DFT results

We ran r2SCANh on BeZn<sub>7</sub>Cu<sub>16</sub>Ge<sub>8</sub>S<sub>32</sub> [No. 111] and found that its V/N is 18.4 Å³/atom.
When AgCdInPo3 [Cm] is calculated with DFT (r2SCAN), the V/N is 37.8 Å³/atom.
We ran DFT (r2SCAN) on Y2Cu2Sn [P4/mbm] and found that its V/N is 21.0 Å³/atom.
When PtCaGe<sub>2</sub> [No. 71] is calculated with DFT (r2SCAN), the V/N is 19.7 Å³/atom.
When GaMnRh<sub>2</sub> [No. 225] is calculated with DFT (r2SCAN), the V/N is 13.7 Å³/atom.
We ran DFT (r2SCAN) on 3C-OsBaO<sub>3</sub> and found that its V/N is 13.1 Å³/atom.
We ran DFT (r2SCAN) on Al<sub>2</sub>BaGe<sub>2</sub> [No. 139] and found that its V/N is 23.8 Å³/atom. Experiment gives it a volume of 23.56 Å³/atom (diffraction).
When Pb24Ti7SnO40 [P1] is calculated with r2SCANh, the V/N is 18.1 Å³/atom.
When Hg4TeSe3 [Pmm2] is calculated with HSE06+D3, the V/N is 29.5 Å³/atom.
When InPd<sub>7</sub> [No. 225] is calculated with DFT (r2SCAN), the V/N is 15.4 Å³/atom.
We ran r2SCAN+U on LaCrTeO6 [P-31c] and found that its V/N is 13.4 Å³/atom.
When Ni<sub>2</sub>MgO<sub>4</sub> [No. 141] is calculated with DFT (r2SCAN), the V/N is 9.9 Å³/atom.
We ran hybrid DFT (HSE06) on CuAu-ordered InCuTe<sub>2</sub> and found that its V/N is 30.6 Å³/atom. Experimentally, InCuTe2 (I-42d) has a volume of 29.33 Å³/atom (diffraction).
When GaY<sub>5</sub>Se<sub>5</sub> [No. 12] is calculated with r2SCANh, the V/N is 26.7 Å³/atom.
When Ta<sub>3</sub>PbS<sub>6</sub> [No. 193] is calculated with DFT (r2SCAN), the V/N is 21.8 Å³/atom.
When Ti<sub>8</sub>RhAl<sub>7</sub>N<sub>16</sub> [No. 2] is calculated with DFT (r2SCAN), the V/N is 9.0 Å³/atom.
When RuCd<sub>8</sub>Hg<sub>3</sub>Se<sub>12</sub> [No. 1] is calculated with r2SCAN+rVV10, the V/N is 28.3 Å³/atom.
We ran DFT (r2SCAN) on Ni<sub>2</sub>Sc<sub>3</sub> [No. 2] and found that its V/N is 18.0 Å³/atom.
When MgNaSb [No. 129] is calculated with DFT (r2SCAN), the V/N is 27.4 Å³/atom. Experimentally, it has a volume of 27.57 Å³/atom (diffraction).
When Sn<sub>3</sub>Ca<sub>9</sub>O<sub>2</sub> [No. 123] is calculated with r2SCAN+rVV10, the V/N is 24.6 Å³/atom.
We ran hybrid DFT (HSE06) on Cu<sub>4</sub>Rh<sub>3</sub>SbS<sub>8</sub>O<sub>32</sub> [No. 12] and found that its V/N is 13.8 Å³/atom.
When K<sub>2</sub>BaU<sub>2</sub>O<sub>19</sub>As<sub>2</sub>Se<sub>2</sub> [No. 15] (spin-paired calculation) is calculated with r2SCAN+rVV10, the V/N is 15.7 Å³/atom.
We ran DFT (r2SCAN) on Bi8NbSb7O32 [P-1] and found that its V/N is 13.3 Å³/atom.
We ran DFT (r2SCAN) on In<sub>2</sub>Ni<sub>21</sub>P<sub>6</sub> [No. 225] and found that its V/N is 11.5 Å³/atom.
We ran DFT (r2SCAN) on SnNi<sub>7</sub>P<sub>2</sub> [No. 139] and found that its V/N is 12.0 Å³/atom.
We ran r2SCAN+U on GeVO2 [C2/m] and found that its V/N is 12.1 Å³/atom.
We ran r2SCAN+rVV10 on Mg2Cd2TeSe3 [C2] and found that its V/N is 28.7 Å³/atom.
We ran DFT (r2SCAN) on FeCo5Al4 [R-3m] and found that its V/N is 11.4 Å³/atom.
When WTl<sub>3</sub>O<sub>7</sub> [No. 63] is calculated with DFT (r2SCAN), the V/N is 13.9 Å³/atom.
When Na15Ba12WAs16 [P1] is calculated with r2SCAN+rVV10, the V/N is 28.4 Å³/atom.
When Li2Sn2S3 [C2/c] is calculated with r2SCAN+rVV10, the V/N is 21.4 Å³/atom.
When Zr9Mo4Fe [P63/mmc] is calculated with DFT (r2SCAN), the V/N is 20.1 Å³/atom.